With CHGNet 0.3.0 (machine-learned potential), we obtain for ordered Ge0.25Si0.75 (space group No. 156) (remark: without LO-TO splitting) a highest phonon wavenumber at q = 0 (without LO–TO splitting) of 368 cm-1. In the lab, Ge0.25Si0.75 (diamond-type random alloy, Fd-3m) shows a highest zone-centre phonon of 502 cm⁻¹ (film, 300 K, Raman scattering).

Calculations on TaZr2P3 (space group No. 139) with revTPSS yield a D(E) averaged from about 0.2 eV below to about 0.2 eV above E_F of 0.503 states/eV per atom.

Calculations on MoN (molybdenum mononitride) (space group No. 194) (-2% (0001) biaxial strain) with revPBE yield an atomic volume of 9.9 Å³ per atom. Experimentally, unstrained MoN (P63mc) has a volume of 10.01 Å³/atom (diffraction).

Calculations on ZrTaSi2 (space group Pmc21) with PET-OMAD-S (machine-learned potential) yield a lowest Γ-point phonon frequency excluding acoustic modes (imaginary reported as negative) of 111.9 cm-1.

With PET-OMat-S+D3(BJ) (machine-learned potential), we obtain for CuIn5S4Se4 (space group Cmm2) (-1.5% uniaxial strain along [010]) an atomic volume of 25.6 Å³ per atom.

Calculations on ZrTa3Nb4N8 (space group No. 156) (+1.5% (0001) biaxial strain) with DFT-PBE yield a D(E) averaged from about 0.4 eV below to about 0.4 eV above E_F of 0.256 states/eV per atom, an E_strain of 10.12 meV per atom and a mean in-plane stress (negative in compression) of 9.946 GPa.

With PET-OMat-S (machine-learned potential), we obtain for CsMgCl3 (space group P63/mmc) an E_form of -2.14 eV/atom.

With r2SCAN+rVV10, we obtain for Ru3Fe3S8 (space group No. 166) a magnetization M of 0.51 μB per atom.

Calculations on gamma-MgH2 (space group Pbcn) (started as Pbcn) with DFT-r2SCAN yield a lowest Γ-point phonon frequency excluding acoustic modes (imaginary reported as negative) of 189.8 cm-1, a mean clamped-ion dielectric constant of 3.708 and a n_avg (long-wavelength limit, mean over directions) of 1.926. Experiment gives MgH2 (P42/mnm) a refractive index of 1.95 (at 589 nm, middle principal value).

With DFT-r2SCAN, we obtain for stannite Cu2HgSiTe4 (space group I-42m) (+0.75% uniaxial strain along [110]) an E_strain of 0.288 meV per atom and a σ (uniaxial, tension positive) of 0.451 GPa.

With PET-MAD-S 1.6 (machine-learned potential), we obtain for Ta2NbCN2 (space group Amm2) an atomic volume of 11.6 Å³ per atom.

Calculations on InAl3N4 (space group P3m1) (+2% biaxial strain in the (0001) plane) with DFT-PBEsol yield an atomic volume of 12.0 Å³ per atom.

With PET-OMAD-S+D3(BJ) (machine-learned potential), we obtain for ZrSn3S8 (space group R-3m) (-1.5% biaxial strain in the (0001) plane) an atomic volume of 21.2 Å³ per atom.

Calculations on ordered In0.5Al0.5P0.5As0.5 (space group No. 160) (+2% (10-10) biaxial strain) with PET-MAD-S 1.6 (machine-learned potential) yield an atomic volume of 24.9 Å³ per atom.

Calculations on ordered In0.25Ga0.25Al0.5P (space group No. 8) with DFT-PBEsol yield an atomic volume of 21.5 Å³ per atom.

With DFT-PBEsol, we obtain for HfZr2SiO8 (space group P-42m) (at 7.5 GPa) an average electron effective mass of 1.86 m₀.

Calculations on ordered PbSe0.75S0.25 (space group No. 221) with MACE-MPA-0 (machine-learned potential) yield an atomic volume of 29.5 Å³ per atom.

With MACE-MPA-0 (machine-learned potential), we obtain for La4Si3O12 (space group No. 148) an E_form of -3.20 eV/atom.

Calculations on ordered InP0.25As0.75 (space group No. 121) with PET-OMat-S (machine-learned potential) yield an atomic volume of 28.8 Å³ per atom.

With DFT-PBE, we obtain for TaWGe2 (space group No. 123) a D(E) averaged from about 0.2 eV below to about 0.2 eV above E_F of 0.793 states/eV per atom and an average Fermi velocity of 4.735 10⁵ m/s.

With DFT-PBE, we obtain for FePt (iron platinum) (space group No. 221) (remark: not the ground state; without LO-TO splitting) a highest phonon wavenumber at q = 0 (without LO–TO splitting) of 160 cm-1.

Calculations on Te2MoO9 (space group No. 123) with DFT-PBEsol yield a D(E) averaged from about 0.4 eV below to about 0.4 eV above E_F of 0.173 states/eV per atom.

With DFT-PBEsol, we obtain for ordered Sn0.5Ge0.5Te (space group No. 123) an atomic volume of 28.3 Å³ per atom.

Calculations on AlGaNSb (space group No. 7) with DFT-PBE yield an average distance from the Sb site to its 4 nearest neighbors of 2.870 Å.

With GLLB-SC, we obtain for a sheet of InSe (+2% biaxial strain in its plane) a theoretical E_g of 2.00 eV.

Calculations on ordered AlP0.5As0.5 (space group No. 160) with PBE+D3(BJ) yield an average electron effective mass of 0.32 m₀.

Calculations on Ca2BiNbO6 (space group I4/m) with DFT-PBE yield an E_form of -2.40 eV/atom.

Calculations on ordered Zr0.25Hf0.75O2 (space group No. 10) (in the unit cell of ZrTi3O8) with vdW-DF-cx (remark: doubtful) yield an average electron effective mass of 0.63 m₀.

Calculations on ZnCdPbO3 (space group P4mm) with DFT-r2SCAN yield a D(E) averaged from about 0.4 eV below to about 0.4 eV above E_F of 0.044 states/eV per atom.

With GLLB-SC, we obtain for SnGeSi14 (space group P-42m) (+4.5% uniaxial strain along [001]) a theoretical E_g of 0.41 eV.

With DFT-PBE, we obtain for ordered Ba0.5Ca0.5HfO3 (space group No. 123) a crystal density of 7.326 g cm⁻³, a mean nearest-neighbour (NN) spacing of 2.231 Å, a cell parameter a of 4.150 Å, a c lattice constant of 8.297 Å and an average distance from the Hf site to its 6 nearest neighbors of 2.075 Å.

Calculations on MnZn (space group No. 221) with DFT-PBE (remark: not the ground state) yield a magnetization M of 1.43 μB per atom.